Crystal  Space group  Case  Functional  Remark  Result  lab value
Co7Al3  C2/m  -  r2SCAN  -  volume per atom 11.4 Å3/atom  -
CoAs  P63/mmc  (20-21) surface  r2SCAN  -  E_vac − E_F 4.81 eV  -
As4 In2 Mg1 Sn1  I4̄2m  (211) slab  r2SCAN+rVV10  -  surface formation energy 0.82 J m⁻²  -
Ge1 Nb2 O24 P6 Sn1  R3  (101̄4) slab  r2SCAN  may be polar  surface formation energy 1.44 J m⁻²  -
Ag2 Ge1 Mg1 O4  I4̄  interstitial Co atom  the study of a defect (r2SCAN, against HSE06's band edges)  -  mid-gap defect formation energy in the most favourable chemical-potential limit 3.77 eV; interstitial formation energy at mid-gap (elemental reference) 0.52 eV  -
Mg2C3  Pnnm  -  r2SCAN  -  formation energy from the elements 0.06 eV per atom  formation enthalpy = 80 kJ/mol (298 K)
Gd3GaO  Pm-3m  -  HSE06  -  computed E_gap 0.00 eV  -
Mn1 Ni7  P4/mmm  -  r2SCAN  -  ρ 8.91 g cm⁻³; energy relative to competing phases 15 meV atom⁻¹; E_coh 4.56 eV per atom; electronic DOS g(E_F) 1.07 per eV per atom  -
Hg1 Mg1 Te2  P4̄m2  -  G₀W₀@r2SCAN (with r2SCAN's spin-orbit coupling added)  -  computed spin-orbit-corrected G0W0 minimum direct gap 1.46 eV; computed energy difference between the lowest direct and fundamental quasiparticle gaps (G₀W₀ including spin–orbit coupling) 0.00 eV  -
Ce1 Na2 O3  C2/c  -  r2SCAN  -  bulk modulus K 69 GPa  -
Tl2PbS2  P-3m1  -  r2SCAN+rVV10  -  ρ 7.87 g cm⁻³; energy relative to competing phases 4 meV atom⁻¹; E_coh 3.29 eV per atom  -
O4 Pd1 Sm2  I4/mmm  -  HSE06  4f levels left out  computed smallest direct band-gap energy E_g,dir 1.61 eV  -
Mn5 Sn3  P6₃/mcm  (0001) slab  r2SCAN  on (0001), next to Mn  dissociative adsorption barrier of gas-phase H₂ (r2SCAN) 0.275 eV; E_a(H₂* dissociation, r2SCAN) 0.37 eV; E_TS(H₂ dissociation, r²SCAN) 0.28 eV; H₂ dissociated-state energy with the fragments next to each other (r2SCAN meta-GGA) -0.23 eV  -
Ca17 Cd1 O27 Sr9  R3m  -  r2SCAN  -  net spin moment 0.00 μB per atom  -
cubic perovskite BaNpO₃  -  -  r2SCAN+rVV10  -  formation energy from the elements -3.42 eV per atom  -
behierite (TaBO₄)  -  (101) slab  r2SCAN  -  ionization potential (IP) 7.48 eV  -
Os1 Rh1 Sc2  Fm3̄m  -  r2SCAN+rVV10  -  formation energy from the elements -0.73 eV per atom  -
Ag2 Ge1 S3  Cmc2₁  -  HSE06  -  computed smallest direct band-gap energy E_g,dir 1.80 eV  smallest direct gap = 2.13 eV (powder, UV-vis diffuse reflectance)
ilmenite-type ZnMnO₃  -  neutral O vacancy defect  r2SCAN with the RPA's correction  -  oxygen vacancy energy E_vac with the random-phase approximation (RPA) correction 3.43 eV  -
Al1 Fe1 Zr1  Amm2  -  r2SCAN, harmonic  -  min ω_opt(Γ) (r2SCAN, < 0 if imaginary) 102 cm⁻¹; max. phonon frequency at q = 0 (r2SCAN, without NAC) 463 cm⁻¹; lowest wavenumber of the cell-doubling phonons calculated with r2SCAN (negative if imaginary) 57 cm⁻¹; max. imag. phonon freq. (r2SCAN, listed as negative, 0 if none) 0 cm⁻¹; maximum phonon energy ħω_max (r²SCAN) 464 cm⁻¹; r2SCAN phonon frequency averaged over all modes 211 cm⁻¹  -
Os1 Ta4  I4/m  -  r2SCAN  -  bulk modulus K 242 GPa  -
B6 Ti5  Cmmm  -  r2SCAN  -  formation energy from the elements -0.95 eV per atom  -
Ge64 Pd1  R3̄m  (011̄2) slab  r2SCAN  -  E_vac − E_F 4.71 eV  -
LiBiO2  P4/nmm  (001) surface  r2SCAN+rVV10  -  ionization potential (IP) 4.47 eV  -